cubic Na (space group Im3̄m, no. 229), +1% biaxial strain in the (110) plane | DFT (PBE) | near-Fermi-level density of states (DOS, window half-width ≈ 0.2 eV): 0.458 states/eV per atom | average band velocity magnitude at EF: 10.72 10⁵ m/s | Drude plasma energy ħω_p averaged over directions: 6.008 eV | ⟨ρλ⟩ (orientational average): 14.08 10⁻¹⁶ Ω m²; vs experimental value: unstrained Na (Im-3m): plasma energy = 5.7 eV (Drude fit to optical data)